Crystal  Symmetry  Case  Theory  Remark  Result  experiment
CdV2O4  Cmcm  -  r²SCAN  not the ground state; doubtful: it relaxed to a cell whose proportions differ from the given one's by over 8%  volume 10 Å3/atom  CdV2O4 (Fd-3m): volume = 11.74 Å³/atom (diffraction)
C10H6Te2  P-1  -3.6% biaxial strain in the (001) plane  r2SCAN+D4+SOC  -  calculated minimum vertical band gap 2.227 eV  -